{"formula": "cubic Hf3Pt", "sg": "Pm-3n", "case": "(110) facet", "xc": "r2SCAN", "surface energy [J/m2]": 2.06}
{"formula": "ReAu5Bi6Sb6", "sg": "P-3", "case": "(10-11) surface", "xc": "r2SCAN", "surface energy [J/m2]": 0.45}
{"formula": "tetragonal YNi3Ge3", "sg": "P4/nmm", "xc": "r2SCAN", "volume [Å³/atom]": 14.9}
{"formula": "tetragonal Bi2MnO4", "sg": "P4_2/mbc", "xc": "r2SCAN+rVV10", "magnetic moment [μB/atom]": 0.00}
{"formula": "orthorhombic LaNiZn", "sg": "Pnma", "xc": "r2SCAN", "shear modulus [GPa]": 17, "Young's modulus [GPa]": 47}
{"formula": "Ra9Hg2Se9", "sg": "Cmcm", "xc": "r2SCAN+rVV10", "density [g/cm³]": 6.87, "energy above competing phases [meV/atom]": 20, "cohesive energy [eV/atom]": 4.05}
{"formula": "triclinic Zr15GeO32", "sg": "P1", "case": "(011) facet", "xc": "r2SCAN", "surface energy [J/m2]": 1.17}
{"formula": "tetragonal AgSn4Se5", "sg": "I4/m", "xc": "r2SCAN+rVV10", "magnetic moment [μB/atom]": 0.00}
{"formula": "hcp Ho", "xc": "r2SCAN", "volume [Å³/atom]": 31.6, "experiment": "volume 31.12 Å³/atom (diffraction)"}
{"formula": "double perovskite Ca3WO6", "xc": "DD-RSH-CAM with spin-orbit coupling", "calculated excess of the least direct gap over the band gap by DD-RSH-CAM [eV]": 0.19}
{"formula": "NiWO4", "sg": "P2/c", "xc": "r2SCAN+U", "formation energy [eV/atom]": -1.94, "experiment": "formation enthalpy -1127 kJ/mol"}
{"formula": "triclinic HfGe7Si4Se24", "sg": "P1", "xc": "r2SCAN+rVV10", "magnetic moment [μB/atom]": 0.00}
{"formula": "tetragonal Lu3Ag2Zn2", "sg": "I4/mmm", "xc": "r2SCAN", "bulk modulus [GPa]": 80}
{"formula": "CsK2LiBaMg3F12", "sg": "Cmcm", "xc": "HSE06", "calculated least direct gap [eV]": 7.32}
{"formula": "CaLaMgPN4", "sg": "I-4", "xc": "PBEsol ΔSCF, scaled to measurement", "estimated energy of Ce³⁺'s lowest 4f-5d absorption [eV]": 2.48}
{"formula": "tetragonal LaBP2", "sg": "I-42d", "xc": "HSE06+D3", "density [g/cm³]": 5.13, "energy above competing phases [meV/atom]": 372}
{"formula": "CsBeAlTe2Se", "sg": "C2221", "xc": "r2SCAN+rVV10", "mean surface energy of the equilibrium shape [J/m²]": 0.23, "share of the equilibrium shape on its main form of face [%]": 59, "flatness of the equilibrium shape": 1.18, "elongation of the equilibrium shape": 2.11, "sphericity of the equilibrium shape": 0.82, "formation energy of a 5 nm particle [eV per atom]": -0.810}
{"formula": "monoclinic Fe2O3", "sg": "C2/m", "case": "(100) facet", "xc": "r2SCAN+U+rVV10", "ionization potential [eV]": 6.27, "experiment": "Fe2O3 (hematite (alpha, corundum type), R-3c): ionisation energy 6.6 eV (film, photoelectron spectroscopy)"}
{"formula": "TaReIrAl", "sg": "F-43m", "xc": "r2SCAN", "magnetic moment [μB/atom]": 0.00}
{"formula": "tetragonal Y2CoIn", "sg": "P4/mmm", "xc": "r2SCAN", "shear modulus [GPa]": 42, "Young's modulus [GPa]": 105}
{"formula": "tetragonal PbTiO3", "sg": "P4mm", "xc": "HSE06", "calculated least direct gap [eV]": 3.98, "calculated band gap with spin-orbit coupling [eV]": 3.05}
{"formula": "trigonal Y6Nb3C8", "sg": "P-31m", "xc": "r2SCAN", "shear modulus [GPa]": 111, "Young's modulus [GPa]": 270}
{"formula": "trigonal Rb3Na(TeO3)2", "sg": "P-3", "case": "(0001) facet, against: Si", "xc": "HSE06, as a correction to r2SCAN+rVV10", "ionisation energy by HSE06 [eV]": 4.98, "electron affinity by HSE06 [eV]": 0.19}
{"formula": "rhombohedral Pd3PtAl3Ge", "sg": "R3", "xc": "r2SCAN", "formation energy [eV/atom]": -0.82}
{"formula": "monoclinic NaNbS6", "sg": "Cc", "case": "(100) facet", "xc": "r2SCAN+rVV10", "surface energy [J/m2]": 0.25}
{"formula": "ZrCuSiAs-type LaZnAsO", "xc": "HSE06", "magnetic moment [μB/atom]": 0.00}
{"formula": "tetragonal ZnGa2GeAs4", "sg": "I-42m", "xc": "r2SCAN+rVV10", "calculated least direct gap [eV]": 0.84}
{"formula": "tetragonal BaSr3Te2Se2", "sg": "P4/nmm", "xc": "r2SCAN+rVV10", "calculated least direct gap [eV]": 1.77}
{"formula": "monoclinic Ag11MnGeAs3Se16", "sg": "Cm", "case": "(11-1) facet", "xc": "r2SCAN+rVV10", "remark": "may be polar", "surface energy [J/m2]": 0.41}
{"formula": "monoclinic Hf2ZrTi2Os5Ir5Al5", "sg": "C2", "case": "(21-1) facet", "xc": "r2SCAN", "remark": "may be polar", "surface energy [J/m2]": 2.94}
{"formula": "monoclinic Mg2NbN3", "sg": "C2/c", "xc": "HSE06", "volume [Å³/atom]": 12.2}
{"formula": "B13C4N13", "sg": "Cc", "xc": "r2SCAN+rVV10", "volume [Å³/atom]": 8.8}